Relaxed structures from a DFT study of Rh on Be's site in BeO (P63mc)

They can include metastable forms and reference structures, such as a clean host or a free molecule. Learned potentials proposed many of the starting structures, and made any amorphous part.

A periodic cell (Be51O52Rh, charge -2, atomic moments summing to 1 μB), relaxed in r2SCAN with forces of up to 0.21 eV/Å left:
104
Lattice="6.7271 6.991 0 -2.6908 9.3213 0 4.0363 2.3303 8.741" pbc="T T T"
O 1.354 3.898 1.673
O 4.033 3.874 1.659
O 0 6.204 1.654
O 2.701 6.225 1.656
O 5.37 6.214 1.663
O -1.34 8.533 1.659
O 1.335 8.545 1.653
O 4.028 8.549 1.659
O 0.015 10.868 1.673
O 2.705 10.879 1.659
O 5.379 10.892 1.664
O 4.024 13.216 1.659
O 6.723 8.547 2.034
Be 2.68 3.097 2.186
Be 1.351 5.44 2.172
Be 4.035 5.435 2.181
Be -0.003 7.762 2.176
Be 2.691 7.777 2.173
Be 5.383 7.777 2.215
Be -1.354 10.102 2.206
Be 1.349 10.095 2.173
Be 4.053 10.094 2.183
Be 6.729 10.094 2.211
Be 2.687 12.429 2.187
Be 5.38 12.432 2.179
Be 4.032 14.777 2.177
O 2.686 3.103 3.843
O 1.343 5.45 3.821
O 4.03 5.428 3.837
O 0.002 7.76 3.833
O 2.684 7.776 3.828
O 1.355 10.088 3.819
O 4.047 10.093 3.836
O 2.689 12.426 3.836
O 5.378 12.436 3.831
O 4.038 14.767 3.823
O 5.339 7.75 3.893
O 8.108 7.741 3.889
O 6.72 10.147 3.895
Be 6.728 8.549 4.346
Be 1.336 3.901 4.376
Be 4.029 3.88 4.388
Be 2.68 6.223 4.354
Be 5.382 6.215 4.376
Be 1.342 8.542 4.366
Be 4.03 8.538 4.395
Be 0.007 10.859 4.373
Be 2.694 10.857 4.354
Be 5.378 10.886 4.395
Be 4.041 13.217 4.357
Be 6.726 13.205 4.368
Be 5.388 15.533 4.383
O 4.038 3.884 6.032
O 2.659 6.235 5.969
O 5.415 6.218 5.99
O 1.335 8.54 6.008
O 4.032 8.531 6.035
O 6.737 8.556 6.022
O 2.685 10.83 5.968
O 5.358 10.884 6.036
O 8.051 10.907 5.991
O 4.06 13.219 5.972
O 6.722 13.211 6.011
O 5.389 15.526 6.019
O 6.737 17.84 5.988
Be 4.033 5.512 6.546
Be 1.34 10.098 6.545
Be 2.751 12.382 6.537
Be 8.074 12.437 6.547
Be 4.04 14.751 6.549
Be 2.679 7.77 6.577
Be 5.401 7.766 6.58
Be 8.075 7.764 6.569
Be 4.027 10.082 6.585
Be 6.72 10.109 6.575
Be 9.361 10.069 6.557
Be 5.38 12.436 6.583
Be 6.725 14.757 6.558
O 4.005 5.936 8.041
O 3.101 12.147 8.031
O 9.024 9.875 8.055
O 6.753 5.427 8.18
O 8.043 7.684 8.211
O 5.447 7.809 8.217
O 2.619 7.851 8.214
O 4.06 10.001 8.217
O 6.651 10.123 8.212
O 5.464 12.446 8.218
O 8.077 12.447 8.187
O 6.728 14.759 8.208
O 8.051 17.094 8.188
Rh 4.127 3.941 8.67
Be 5.37 6.176 8.732
Be 4.052 8.502 8.726
Be 6.744 8.565 8.724
Be 9.393 8.552 8.728
Be 2.704 10.843 8.727
Be 5.351 10.879 8.724
Be 8.069 10.872 8.724
Be 3.991 13.197 8.736
Be 6.751 13.206 8.736
Be 9.408 13.237 8.734
Be 5.368 15.509 8.734
Be 8.047 15.569 8.738

A periodic cell (Be111O112Rh, charge +1, atomic moments summing to 1.9 μB), relaxed in r2SCAN with forces of up to 0.22 eV/Å left:
224
Lattice="-1.3454 11.6517 -4.3705 -9.4179 6.991 4.3705 9.4179 -2.3303 8.741" pbc="T T T"
O -1.347 8.547 -2.718
O -2.7 10.864 -2.714
O 0.007 10.865 -2.714
O -4.051 13.203 -2.714
Be -1.346 10.092 -2.176
Be -2.728 12.407 -2.157
O -0.001 3.488 -0.588
O -1.382 5.515 -0.529
O -2.7 7.792 -0.532
O 0 7.793 -0.53
O -4.041 10.102 -0.531
O -1.349 10.108 -0.531
O 1.347 10.104 -0.531
O -5.379 12.423 -0.531
O -2.697 12.426 -0.525
O -6.711 14.738 -0.532
Rh 0.003 1.551 -0.249
Be -1.404 3.999 0.026
Be -2.716 6.254 0.009
Be 0.001 6.254 0.006
Be -4.038 8.554 0.002
Be -1.348 8.557 0.004
Be 1.351 8.555 0.005
Be -5.378 10.877 0.005
Be -2.693 10.873 0.009
Be -0.001 10.872 0.008
Be -6.719 13.199 0.003
Be -4.039 13.205 0.01
Be -1.346 13.203 0.007
Be -8.05 15.494 0.008
Be -5.374 15.528 0.004
Be -9.348 17.757 0.025
O -6.698 8.551 1.635
O -8.052 10.899 1.637
O 2.674 10.879 1.65
O -0.002 1.552 1.743
O -4.038 3.88 1.651
O -1.352 3.895 1.659
O 1.35 3.893 1.659
O -5.379 6.211 1.658
O -2.694 6.222 1.661
O 0.001 6.22 1.658
O 2.696 6.219 1.662
O 1.344 8.549 1.657
O 4.035 8.546 1.659
O -4.023 8.551 1.651
O -1.342 8.552 1.654
O -5.378 10.878 1.656
O -2.691 10.878 1.655
O -0.006 10.879 1.653
O -9.419 13.21 1.659
O -6.713 13.216 1.65
O -4.033 13.206 1.655
O -1.346 13.207 1.65
O -8.066 15.528 1.659
O -5.373 15.537 1.652
Be 1.379 0.756 2.214
Be -2.698 3.109 2.194
Be -0.001 3.146 2.213
Be 2.697 3.107 2.195
Be -4.03 5.434 2.19
Be 4.033 5.428 2.19
Be -1.347 5.455 2.197
Be 1.349 5.453 2.197
Be -5.343 7.765 2.187
Be -2.68 7.775 2.19
Be 0 7.776 2.189
Be 2.684 7.77 2.191
Be -6.717 10.104 2.184
Be -4.031 10.102 2.19
Be -1.347 10.102 2.189
Be 1.331 10.101 2.188
Be 3.997 10.097 2.188
Be -5.376 12.432 2.189
Be -2.689 12.429 2.188
Be -0.004 12.429 2.188
Be -8.054 12.466 2.188
Be -9.416 14.766 2.191
Be -6.715 14.766 2.192
Be -4.036 14.757 2.188
Be -8.059 17.078 2.196
O 1.349 0.773 3.846
O 4.037 0.778 3.842
O -2.685 3.102 3.839
O -0.001 3.11 3.847
O 2.685 3.1 3.841
O 5.379 3.104 3.84
O -6.678 5.366 3.84
O -4.014 5.426 3.839
O -1.338 5.436 3.845
O 1.341 5.434 3.846
O 4.021 5.414 3.841
O -7.746 7.576 3.781
O 5.333 7.697 3.839
O -5.297 7.761 3.839
O -2.665 7.768 3.841
O 0.001 7.765 3.844
O 2.672 7.758 3.842
O 6.399 9.907 3.782
O -6.734 10.093 3.842
O -4.03 10.101 3.841
O -1.349 10.101 3.839
O 1.318 10.098 3.839
O 3.95 10.092 3.839
O -5.375 12.433 3.84
O -2.687 12.429 3.837
O -0.004 12.429 3.836
O -8.036 12.506 3.841
O -6.712 14.783 3.842
O -4.032 14.759 3.837
Be 4.033 -0.773 4.373
Be 2.692 1.552 4.38
Be 5.378 1.557 4.375
Be -1.348 3.884 4.378
Be 1.347 3.882 4.377
Be 4.03 3.872 4.376
Be -5.348 6.196 4.374
Be -2.68 6.215 4.373
Be 0.001 6.216 4.375
Be 2.685 6.207 4.373
Be 5.359 6.173 4.377
Be 6.657 8.435 4.394
Be -6.6 8.536 4.395
Be -3.99 8.547 4.378
Be -1.336 8.549 4.373
Be 1.336 8.545 4.372
Be 4.005 8.526 4.373
Be -5.367 10.883 4.374
Be -2.688 10.878 4.374
Be -0.013 10.877 4.374
Be 2.643 10.876 4.377
Be 5.253 10.867 4.394
Be -8.014 10.99 4.397
Be -6.701 13.244 4.38
Be -4.03 13.201 4.371
Be -1.345 13.199 4.373
Be 1.339 13.202 4.371
Be -5.374 15.545 4.375
Be -2.689 15.514 4.365
O 6.697 -0.769 6.007
O 2.686 1.554 6.026
O 5.375 1.556 6.029
O -1.344 3.886 6.028
O 1.344 3.884 6.028
O 4.03 3.88 6.026
O 6.714 3.895 6.021
O -5.375 6.212 6.025
O -2.683 6.214 6.028
O 0.001 6.214 6.04
O 2.685 6.209 6.028
O 5.372 6.207 6.028
O -6.715 8.54 6.028
O -4.024 8.546 6.028
O -1.339 8.545 6.029
O 1.341 8.543 6.028
O 4.029 8.541 6.023
O -5.382 10.868 6.022
O -2.69 10.873 6.024
O -0.005 10.873 6.024
O 2.681 10.871 6.027
O -4.04 13.19 6.019
O -1.345 13.199 6.027
O 1.348 13.189 6.018
O -2.699 15.505 6.005
Be -1.35 5.433 6.548
Be 1.351 5.431 6.547
Be 0 7.776 6.548
Be 4.028 0.778 6.559
Be 6.716 0.784 6.554
Be 0 3.103 6.555
Be 2.691 3.104 6.559
Be 5.375 3.111 6.559
Be 8.054 3.144 6.559
Be -4.03 5.436 6.558
Be 4.032 5.43 6.56
Be 6.72 5.444 6.56
Be -5.362 7.763 6.567
Be -2.685 7.77 6.558
Be 2.687 7.766 6.556
Be 5.366 7.757 6.565
Be -4.031 10.097 6.561
Be -1.347 10.101 6.558
Be 1.338 10.1 6.56
Be 4.018 10.09 6.565
Be -2.692 12.422 6.559
Be 0 12.42 6.559
Be 2.691 12.419 6.56
Be -4.058 14.726 6.557
Be -1.345 14.745 6.553
O 4.027 0.778 8.21
O 6.732 0.772 8.212
O 0 3.101 8.202
O 2.688 3.105 8.207
O 5.373 3.111 8.212
O -4.034 5.443 8.208
O -1.335 5.442 8.234
O 1.335 5.441 8.234
O 4.034 5.437 8.209
O -2.693 7.771 8.206
O 0 7.758 8.236
O 2.694 7.77 8.205
O -1.346 10.098 8.208
O 1.345 10.097 8.208
O -2.693 12.421 8.21
O 0.002 12.42 8.211
O -1.345 14.765 8.211
Be 0 6.215 8.612
Be 5.366 1.561 8.744
Be 1.344 3.862 8.735
Be 4.031 3.885 8.745
Be -2.707 6.227 8.736
Be 2.707 6.224 8.735
Be -1.363 8.557 8.737
Be 1.363 8.555 8.737
Be -2.695 10.873 8.742
Be -0.001 10.871 8.746
Be -1.346 13.187 8.745
O 1.355 3.853 10.376
O -1.366 8.568 10.379
O -0.001 6.214 10.703
Be 2.713 3.073 10.929
Be -1.467 5.366 10.895
Be 1.466 5.366 10.895
Be 0 7.909 10.896

A periodic cell (Be111O112Rh, charge +3), relaxed in r2SCAN with forces of up to 0.44 eV/Å left:
224
Lattice="-1.3454 11.6517 -4.3705 -9.4179 6.991 4.3705 9.4179 -2.3303 8.741" pbc="T T T"
O -1.344 8.545 -2.717
O -2.694 10.863 -2.709
O 0.004 10.863 -2.709
O -4.047 13.207 -2.709
Be -1.345 10.078 -2.147
Be -2.75 12.393 -2.136
O 0 3.355 -0.574
O -1.357 5.466 -0.531
O -2.692 7.778 -0.531
O 0.001 7.775 -0.528
O -4.038 10.098 -0.528
O -1.346 10.101 -0.524
O 1.347 10.099 -0.528
O -5.382 12.425 -0.528
O -2.693 12.427 -0.532
O -6.719 14.751 -0.533
Rh 0 1.544 -0.261
Be 0.001 6.247 0.015
Be -2.717 6.25 0.011
Be -4.034 8.549 0.004
Be -1.344 8.549 0.013
Be 1.348 8.55 0.01
Be -5.375 10.878 0.006
Be -2.692 10.868 0.019
Be 0.002 10.867 0.019
Be 2.688 10.876 0.006
Be -6.722 13.203 0.004
Be -4.042 13.205 0.017
Be -1.344 13.2 0.016
Be -8.055 15.493 0.01
Be -5.38 15.532 0.009
Be -1.477 4.008 0.074
Be -9.377 17.688 0.072
O -6.711 8.55 1.63
O -8.059 10.887 1.631
O -1.345 13.202 1.649
O 0 1.553 1.703
O -4.035 3.883 1.653
O -1.351 3.893 1.665
O 1.353 3.892 1.664
O -5.382 6.213 1.654
O -2.691 6.218 1.657
O 0.001 6.217 1.659
O 2.693 6.217 1.657
O -4.031 8.546 1.653
O -1.342 8.545 1.658
O 1.347 8.545 1.657
O 4.039 8.546 1.654
O -5.385 10.873 1.659
O -2.691 10.875 1.656
O -0.002 10.874 1.656
O 2.687 10.875 1.653
O -9.418 13.205 1.656
O -6.723 13.209 1.654
O -4.037 13.203 1.655
O -8.069 15.532 1.655
O -5.38 15.536 1.654
Be 1.405 0.741 2.235
Be -2.708 3.116 2.22
Be 2.709 3.114 2.221
Be 0.001 3.173 2.234
Be -4.033 5.439 2.191
Be 4.038 5.435 2.189
Be -1.347 5.47 2.211
Be 1.35 5.469 2.21
Be -5.348 7.762 2.172
Be -2.683 7.776 2.189
Be 0.002 7.778 2.193
Be 2.687 7.772 2.189
Be -6.712 10.106 2.168
Be -4.029 10.101 2.187
Be -1.345 10.1 2.191
Be 1.338 10.099 2.187
Be 4.004 10.093 2.172
Be -5.377 12.431 2.187
Be -2.69 12.426 2.19
Be 0 12.425 2.189
Be -8.06 12.461 2.175
Be -9.414 14.761 2.195
Be -6.718 14.761 2.19
Be -4.041 14.751 2.184
Be -8.048 17.07 2.21
O 1.348 0.774 3.839
O 4.039 0.776 3.842
O -2.689 3.104 3.844
O 0 3.108 3.839
O 2.691 3.103 3.845
O 5.382 3.106 3.839
O -6.709 5.411 3.836
O -4.03 5.433 3.838
O 1.343 5.438 3.85
O 4.031 5.427 3.837
O -7.857 7.641 3.794
O 5.365 7.742 3.835
O -5.351 7.763 3.835
O -2.681 7.766 3.838
O 0.001 7.765 3.847
O 2.688 7.765 3.839
O 6.515 9.973 3.796
O -6.739 10.09 3.847
O -4.035 10.096 3.839
O -1.347 10.099 3.839
O 1.335 10.097 3.837
O 4.008 10.095 3.836
O -5.382 12.43 3.841
O -2.689 12.428 3.838
O 0 12.428 3.838
O -8.06 12.457 3.839
O -6.722 14.769 3.84
O -4.037 14.757 3.834
O -1.34 5.439 3.85
Be -2.69 15.505 4.34
Be 2.698 1.551 4.387
Be 5.377 1.559 4.372
Be -1.351 3.884 4.38
Be 1.353 3.882 4.38
Be 4.038 3.877 4.378
Be -5.355 6.198 4.381
Be -2.691 6.216 4.371
Be 0.002 6.219 4.374
Be 2.694 6.213 4.37
Be 5.366 6.173 4.378
Be 6.688 8.367 4.442
Be 1.344 8.547 4.366
Be 4.013 8.53 4.379
Be -6.555 8.595 4.442
Be -3.992 8.552 4.377
Be -1.341 8.552 4.366
Be -5.341 10.896 4.379
Be -2.684 10.878 4.372
Be -0.008 10.876 4.371
Be 2.646 10.88 4.377
Be 5.211 10.927 4.442
Be -7.94 10.999 4.444
Be -6.699 13.242 4.381
Be -4.029 13.202 4.367
Be -1.344 13.194 4.365
Be 1.339 13.201 4.367
Be -5.379 15.541 4.368
O 6.713 -0.77 6.001
O 2.692 1.55 6.025
O 5.384 1.553 6.028
O -1.346 3.88 6.022
O 1.349 3.879 6.022
O 4.037 3.881 6.025
O 6.724 3.889 6.023
O -5.38 6.213 6.024
O -2.693 6.215 6.021
O 2.696 6.212 6.021
O 5.38 6.212 6.023
O -6.716 8.545 6.031
O -4.033 8.545 6.021
O -1.346 8.55 6.021
O 1.347 8.549 6.021
O 4.035 8.543 6.022
O -5.384 10.872 6.022
O -2.692 10.876 6.022
O -0.002 10.876 6.023
O 2.689 10.873 6.022
O -4.038 13.2 6.02
O -1.345 13.206 6.024
O 1.348 13.199 6.021
O -2.692 15.518 5.999
O 0.001 6.215 6.06
Be 6.712 0.786 6.538
Be 0.001 3.095 6.548
Be 8.061 3.139 6.545
Be -1.376 5.419 6.513
Be 1.377 5.418 6.512
Be -2.69 7.773 6.548
Be 0 7.806 6.511
Be 2.69 7.767 6.548
Be -4.056 14.733 6.542
Be -1.345 14.738 6.537
Be 4.031 0.775 6.555
Be 2.698 3.097 6.554
Be 5.379 3.111 6.555
Be -4.036 5.432 6.555
Be 4.041 5.429 6.555
Be 6.723 5.438 6.562
Be -5.353 7.756 6.579
Be 5.358 7.75 6.579
Be -4.029 10.1 6.561
Be -1.348 10.108 6.551
Be 1.34 10.106 6.554
Be 4.009 10.085 6.578
Be -2.692 12.423 6.553
Be 0.001 12.422 6.553
Be 2.689 12.423 6.56
O 4.036 0.775 8.209
O 6.739 0.771 8.218
O 0.001 3.103 8.198
O 2.693 3.105 8.205
O 5.383 3.11 8.211
O -4.036 5.439 8.204
O -1.345 5.437 8.213
O 1.348 5.436 8.213
O 4.039 5.436 8.205
O -2.692 7.771 8.199
O 0.001 7.77 8.213
O 2.695 7.769 8.2
O -1.345 10.101 8.205
O 1.346 10.1 8.206
O -2.692 12.427 8.209
O 0.003 12.426 8.21
O -1.344 14.77 8.217
Be 0.001 6.215 8.334
Be 5.342 1.576 8.75
Be 1.346 3.853 8.711
Be 4.033 3.885 8.738
Be -2.716 6.23 8.712
Be 2.718 6.228 8.712
Be -1.37 8.561 8.712
Be 1.372 8.56 8.713
Be -2.695 10.872 8.74
Be 0 10.871 8.739
Be -1.345 13.158 8.75
O 1.349 3.865 10.37
O -1.358 8.556 10.372
Be -1.448 5.376 10.793
Be 1.45 5.376 10.792
O 0.001 6.214 10.775
Be 0.001 7.887 10.793
Be 2.712 3.08 10.913

A periodic cell (Be111O112Rh, charge -1, atomic moments summing to 1.9 μB), relaxed in r2SCAN with forces of up to 0.11 eV/Å left:
224
Lattice="-1.3454 11.6517 -4.3705 -9.4179 6.991 4.3705 9.4179 -2.3303 8.741" pbc="T T T"
O -1.346 8.542 -2.72
O -2.692 10.868 -2.713
O 0.014 10.857 -2.71
O -4.04 13.204 -2.714
Be -1.343 10.105 -2.187
Be -2.694 12.424 -2.143
O -0.038 3.604 -0.67
O -1.409 5.55 -0.53
O -2.707 7.803 -0.535
O 0.004 7.795 -0.532
O -4.043 10.099 -0.533
O -1.344 10.105 -0.528
O 1.356 10.096 -0.529
O -5.382 12.42 -0.532
O -2.719 12.408 -0.476
O -6.703 14.725 -0.534
Rh 0.097 1.614 -0.116
Be -1.381 3.975 -0.001
Be -0.005 6.242 -0.008
Be -2.72 6.261 0.007
Be -4.043 8.557 0
Be -1.347 8.557 -0.001
Be 1.357 8.551 0.002
Be -5.38 10.874 0.001
Be -2.695 10.87 0.015
Be 0.009 10.868 0.015
Be -6.718 13.19 0.002
Be -4.039 13.199 0.015
Be -8.046 15.483 0.007
Be -5.369 15.523 -0.002
Be -9.357 17.788 -0.002
O -4.025 8.549 1.65
O -6.693 8.554 1.618
O -8.044 10.898 1.616
O 2.684 10.877 1.649
O -5.375 15.536 1.65
O -4.035 3.882 1.651
O -1.351 3.902 1.661
O 1.345 3.897 1.653
O -5.381 6.21 1.656
O -2.699 6.228 1.661
O 0.002 6.221 1.651
O 2.702 6.223 1.661
O -1.339 8.547 1.653
O 1.352 8.546 1.655
O 4.044 8.549 1.656
O -5.374 10.878 1.653
O -2.688 10.868 1.665
O 0 10.867 1.664
O -9.419 13.206 1.655
O -6.715 13.21 1.651
O -4.038 13.208 1.665
O -1.343 13.203 1.655
O -8.062 15.518 1.661
O 0 1.551 1.99
Be 1.349 0.765 2.228
Be -2.68 3.103 2.183
Be -0.004 3.113 2.229
Be 2.68 3.097 2.175
Be -4.032 5.434 2.188
Be -1.346 5.445 2.187
Be 1.348 5.443 2.187
Be 4.037 5.429 2.186
Be -5.361 7.766 2.192
Be -2.684 7.774 2.19
Be 0.006 7.769 2.184
Be 2.699 7.772 2.192
Be -6.729 10.095 2.177
Be -4.035 10.098 2.19
Be -1.344 10.096 2.192
Be 1.345 10.098 2.19
Be 4.03 10.105 2.194
Be -8.061 12.445 2.193
Be -5.379 12.428 2.191
Be -2.687 12.428 2.183
Be 0.001 12.428 2.182
Be -9.417 14.762 2.189
Be -6.715 14.759 2.191
Be -4.035 14.76 2.191
Be -8.065 17.08 2.188
O -7.667 7.486 3.701
O 6.42 9.914 3.726
O 4.046 0.775 3.837
O -2.68 3.1 3.843
O 2.686 3.098 3.836
O 5.38 3.103 3.833
O -6.662 5.322 3.841
O -4.012 5.422 3.838
O -1.34 5.445 3.841
O 1.35 5.444 3.84
O 4.028 5.415 3.836
O 5.348 7.699 3.837
O -5.273 7.759 3.838
O -2.658 7.772 3.84
O 0.009 7.768 3.837
O 2.684 7.764 3.839
O -6.735 10.092 3.827
O -4.029 10.102 3.839
O -1.346 10.098 3.842
O 1.329 10.098 3.839
O 3.964 10.101 3.839
O -5.373 12.429 3.841
O -2.685 12.428 3.836
O 0 12.427 3.835
O -8.019 12.528 3.84
O -6.702 14.784 3.842
O -4.034 14.757 3.835
O 1.38 0.754 3.892
O 0.003 3.145 3.894
Be 4.041 -0.775 4.371
Be 2.699 1.547 4.383
Be 0.003 1.552 4.355
Be 5.384 1.552 4.369
Be -1.343 3.893 4.385
Be 1.349 3.891 4.384
Be 4.029 3.872 4.367
Be -5.362 6.191 4.361
Be -2.679 6.215 4.37
Be 0.005 6.214 4.372
Be 2.694 6.212 4.37
Be 5.37 6.189 4.37
Be -6.65 8.493 4.359
Be -3.994 8.546 4.375
Be -1.328 8.545 4.374
Be 1.347 8.545 4.37
Be 4.035 8.542 4.361
Be 6.704 8.517 4.364
Be -5.387 10.869 4.368
Be -2.69 10.878 4.371
Be -0.004 10.876 4.37
Be 2.669 10.875 4.374
Be 5.352 10.862 4.363
Be -8.075 10.968 4.359
Be -6.699 13.241 4.379
Be -4.03 13.202 4.371
Be -1.342 13.203 4.369
Be 1.346 13.203 4.37
Be -5.366 15.549 4.377
Be -2.685 15.527 4.362
O 6.705 -0.76 5.991
O 2.696 1.555 6.032
O 5.373 1.561 6.019
O -1.349 3.89 6.034
O 1.354 3.89 6.033
O 4.034 3.882 6.018
O 6.715 3.895 6.015
O -5.374 6.208 6.019
O -2.684 6.216 6.022
O 0.004 6.214 6.024
O 2.693 6.213 6.022
O 5.376 6.21 6.022
O -6.716 8.532 6.022
O -4.024 8.545 6.024
O -1.336 8.544 6.023
O 1.347 8.543 6.021
O 4.038 8.544 6.016
O -5.385 10.868 6.018
O -2.691 10.871 6.02
O -0.001 10.87 6.019
O 2.688 10.868 6.025
O -4.036 13.192 6.018
O -1.343 13.188 6.018
O 1.352 13.186 6.016
O -2.687 15.504 5.989
Be 6.725 0.783 6.547
Be 0.002 3.104 6.547
Be 2.697 7.769 6.548
Be -1.342 14.749 6.547
Be 4.037 0.778 6.559
Be 2.695 3.106 6.558
Be 5.378 3.112 6.557
Be 8.057 3.126 6.566
Be -4.031 5.437 6.552
Be -1.34 5.44 6.563
Be 1.348 5.44 6.563
Be 4.038 5.434 6.554
Be 6.722 5.446 6.555
Be -5.374 7.763 6.554
Be -2.685 7.769 6.552
Be 0.006 7.765 6.56
Be 5.384 7.769 6.553
Be -4.037 10.095 6.554
Be -1.344 10.098 6.552
Be 1.345 10.097 6.555
Be 4.041 10.096 6.554
Be -2.69 12.423 6.555
Be 0.004 12.42 6.556
Be 2.698 12.417 6.556
Be -4.033 14.745 6.563
O 4.031 0.779 8.208
O 6.716 0.791 8.195
O 0.001 3.1 8.191
O 2.693 3.103 8.201
O 5.368 3.119 8.209
O -4.03 5.442 8.2
O -1.338 5.441 8.212
O 1.346 5.438 8.211
O 4.036 5.436 8.201
O -2.691 7.771 8.191
O 0.003 7.766 8.209
O 2.697 7.769 8.192
O -1.347 10.099 8.197
O 1.345 10.097 8.201
O -2.692 12.415 8.205
O 0.004 12.408 8.208
O -1.337 14.736 8.195
Be 5.379 1.558 8.738
Be 1.345 3.87 8.728
Be 4.028 3.885 8.745
Be -2.691 6.223 8.734
Be 2.699 6.219 8.732
Be -1.353 8.55 8.727
Be 1.356 8.547 8.73
Be -2.693 10.871 8.739
Be -0.002 10.865 8.744
Be -1.344 13.195 8.737
Be 0.006 6.216 8.767
O 1.351 3.836 10.35
O -1.38 8.571 10.349
O 0.009 6.218 10.429
Be 2.699 3.081 10.937
Be -1.398 5.404 10.912
Be 1.428 5.377 10.906
Be -0.008 7.87 10.906
